First-principles data

We ran LDA on Mg₂TiSiO₆ in #146 and found that its polycrystalline shear modulus in the Voigt-Reuss-Hill approximation is 107.8 GPa, its Hill Young's modulus EH is 273.7 GPa, its maximum zone-centre phonon frequency ω_max of the modelled cell is 735.9 cm⁻¹, its energy of mixing ΔE_mix (reference states: MgTiO₃ and MgSiO₃, both in space group R3̄) is 28.66 meV atom⁻¹, its Hill-averaged Poisson ratio is 0.270 and its isotropic aggregate VP is 9.279 km/s. We ran PBEsol on ZrSiC2 in P3m1 and found that its polycrystalline shear modulus in the Voigt-Reuss-Hill approximation is 52.63 GPa, its Hill Young's modulus EH is 142.7 GPa, its second-order elastic constant C11 is 272.0 GPa, its second-order elastic constant C12 is 92.10 GPa and its second-order elastic constant C13 is 132.2 GPa. When CdMg₂Bi₂ in #164 is calculated with PET-MAD-S 1.6 (machine-learned potential), the polycrystalline shear modulus in the Voigt-Reuss-Hill approximation is 6.87 GPa, the Hill Young's modulus EH is 19.55 GPa, the second-order elastic constant C11 is 58.88 GPa, the second-order elastic constant C12 is 43.56 GPa, the second-order elastic constant C13 is 26.26 GPa and the second-order elastic constant C33 is 69.67 GPa. We ran PBEsol on TiPtSi in F-43m and found that its polycrystalline shear modulus in the Voigt-Reuss-Hill approximation is 73.89 GPa, its Hill Young's modulus EH is 195.0 GPa, its second-order elastic constant C11 is 246.9 GPa, its second-order elastic constant C12 is 147.1 GPa and its second-order elastic constant C44 is 96.15 GPa. We ran PBEsol on zinc-blende indium phosphide (-2% uniaxial strain along [111]) and found that its polycrystalline shear modulus in the Voigt-Reuss-Hill approximation is 32.24 GPa, its Hill Young's modulus EH is 83.87 GPa, its elastic strain energy is 3.531 meV atom⁻¹, its axial stress under uniaxial loading (tensile positive) is -2.163 GPa and its Hill-averaged Poisson ratio is 0.301. Measurements on unstrained InP (F-43m) find a Young's modulus of 86 GPa and a Poisson's ratio of 0.292 (isotropic average of measured elastic constants). Measurements on unstrained InP (zincblende, F-43m) find a shear modulus of 36.5 GPa (isotropic polycrystal average). When IrNi in #164 is calculated with PET-OMat-S (machine-learned potential), the polycrystalline shear modulus in the Voigt-Reuss-Hill approximation is 108.2 GPa, the Hill Young's modulus EH is 284.7 GPa, the second-order elastic constant C11 is 455.6 GPa, the second-order elastic constant C12 is 181.6 GPa, the second-order elastic constant C13 is 164.0 GPa and the second-order elastic constant C33 is 394.0 GPa. When niobium diarsenide (NbAs₂) in #12 is calculated with PBEsol, the polycrystalline shear modulus in the Voigt-Reuss-Hill approximation is 97.63 GPa, the Hill Young's modulus EH is 237.4 GPa, the Hill-averaged Poisson ratio is 0.216, the isotropic aggregate VP is 5.960 km/s, the aggregate shear-wave velocity VS is 3.588 km/s and the Debye temperature derived from elastic moduli is 453.1 K. We ran PET-OMAD-S (machine-learned potential) on face-centered cubic iridium and found that its polycrystalline shear modulus in the Voigt-Reuss-Hill approximation is 260.1 GPa, its Hill Young's modulus EH is 637.1 GPa, its second-order elastic constant C11 is 675.3 GPa, its second-order elastic constant C12 is 240.9 GPa, its second-order elastic constant C44 is 293.4 GPa and its Hill-averaged Poisson ratio is 0.225. In experiments on it, the shear modulus is 210 GPa (fcc, 298 K, annealed), the Young's modulus is 527 GPa (fcc, 293 K, dynamic), the C11 is 590 GPa (fcc), the C12 is 242 GPa (single crystal, 300 K), the C44 is 256 GPa (single crystal, 300 K) and the Poisson's ratio is 0.26. We ran PET-OMAD-S (machine-learned potential) on Tc in Fm-3m and found that its polycrystalline shear modulus in the Voigt-Reuss-Hill approximation is 98.40 GPa, its Hill Young's modulus EH is 262.8 GPa, its second-order elastic constant C11 is 349.1 GPa, its second-order elastic constant C12 is 225.0 GPa, its second-order elastic constant C44 is 134.1 GPa and its Hill-averaged Poisson ratio is 0.336. Experiment gives Tc (hcp, P63/mmc) a shear modulus of 124 GPa (polycrystal, 78 K), a Young's modulus of 322 GPa (polycrystal, 298 K) and a Poisson's ratio of 0.309 (polycrystal, 298 K). When RuRhAl₂ in #123 (1 + 1 superlattice) is calculated with PBEsol, the polycrystalline shear modulus in the Voigt-Reuss-Hill approximation is 120.1 GPa, the Hill Young's modulus EH is 304.0 GPa, the Drude plasma energy ħω_p averaged over directions is 5.839 eV, the ħω_p,ab is 5.858 eV, the Drude plasma energy ħω_p along the c axis is 5.802 eV and the bulk resistivity × MFP, directional mean is 10.53 10⁻¹⁶ Ω m². We ran PBEsol on BAl₂As₃ in #156 and found that its polycrystalline shear modulus in the Voigt-Reuss-Hill approximation is 46.91 GPa, its Hill Young's modulus EH is 118.2 GPa, its second-order elastic constant C11 is 142.1 GPa, its second-order elastic constant C12 is 45.75 GPa and its second-order elastic constant C13 is 44.39 GPa. When HfSiS in #129 is calculated with PET-OMAD-S (machine-learned potential), the polycrystalline shear modulus in the Voigt-Reuss-Hill approximation is 86.94 GPa, the Hill Young's modulus EH is 215.1 GPa, the second-order elastic constant C11 is 243.3 GPa, the second-order elastic constant C12 is 96.69 GPa, the second-order elastic constant C13 is 78.58 GPa and the second-order elastic constant C33 is 234.9 GPa. When BeZrSi in P63/mmc is calculated with PET-OMAD-S (machine-learned potential), the polycrystalline shear modulus in the Voigt-Reuss-Hill approximation is 117.4 GPa, the Hill Young's modulus EH is 271.6 GPa, the second-order elastic constant C11 is 289.9 GPa, the second-order elastic constant C12 is 58.16 GPa, the second-order elastic constant C13 is 60.75 GPa and the second-order elastic constant C33 is 251.3 GPa. We ran PET-OMAD-S (machine-learned potential) on niobium monoxide (NbO) in #221 and found that its polycrystalline shear modulus in the Voigt-Reuss-Hill approximation is 117.3 GPa, its Hill Young's modulus EH is 302.0 GPa, its second-order elastic constant C11 is 474.5 GPa, its second-order elastic constant C12 is 117.4 GPa, its second-order elastic constant C44 is 88.01 GPa and its Hill-averaged Poisson ratio is 0.287. We ran PBEsol on half-Heusler LuNiSb in #216 and found that its polycrystalline shear modulus in the Voigt-Reuss-Hill approximation is 67.70 GPa, its Hill Young's modulus EH is 167.9 GPa, its second-order elastic constant C11 is 212.3 GPa, its second-order elastic constant C12 is 55.18 GPa and its second-order elastic constant C44 is 61.29 GPa. We ran MACE-MPA-0 (machine-learned potential) on TaRu₂Al in #123 and found that its polycrystalline shear modulus in the Voigt-Reuss-Hill approximation is 132.0 GPa, its Hill Young's modulus EH is 340.2 GPa, its second-order elastic constant C11 is 448.9 GPa, its second-order elastic constant C12 is 174.1 GPa, its second-order elastic constant C13 is 168.5 GPa and its second-order elastic constant C33 is 495.9 GPa.